Simulation summary

Ga4Br7 in R-3m, -0.75% biaxial strain in the (0001) plane | GGA-PBEsol | calculated minimum direct band gap 1.937 eV
BST 50/50 (BaSrTi2O6) in #25 | GGA-PBE | calculated minimum direct band gap 2.212 eV; vs expt.: BaSrTi2O6 (alloy, Pm-3m): smallest direct gap 3.96 eV (film, optical transmittance)
ZrTiCa2O6 in #123, using the Pb2TiZrO6 cell parameters | HSE | calculated minimum direct band gap 3.907 eV
LiCa2ReO6 in Fm-3m | HSE06@PBE | calculated minimum direct band gap 3.371 eV